Calculated properties

crystal	space group	case	experimental value	functional	result
monoclinic As2 O3	P2_1	-	As2 O3 (P21/c): bulk modulus = 15.4 GPa (fitted together with its high-pressure forms, by compression)	r2SCAN+rVV10	hydrostatic pressure coefficient of the energy gap -106 meV/GPa; calculated volume deformation potential of the band gap a_V 1.80 eV; calculated hydrostatic deformation potential of the lowest direct gap (dE/d ln V) 1.82 eV; bulk modulus 17.0 GPa
tetragonal Fe1 Hf1 Ru1 Ti1	P4mm	99Ru nuclear gamma resonance (NGR) spectrum	-	DFT (r2SCAN)	δ_IS (Ru, rel. to Ru metal) 0.01 mm/s; ruthenium nuclear quadrupole coupling e²Qq 0.08 mm/s; main component V_zz of the EFG tensor at Ru 1.04 ×10²¹ V/m²; ruthenium electric field gradient (EFG) asymmetry parameter 0.00
Sc5IrPt4	P4/mmm	-	-	DFT (r2SCAN)	closest Sc–Ir contact distance 2.81 angstrom; closest Sc–Pt contact distance 2.83 angstrom
orthorhombic In1 Li1 Na2 Sb2	Ibam	-	-	r2SCAN+rVV10	calculated smallest valence-to-conduction band separation at the same k-point 0.47 eV; calculated band gap in the presence of spin-orbit coupling 0.00 eV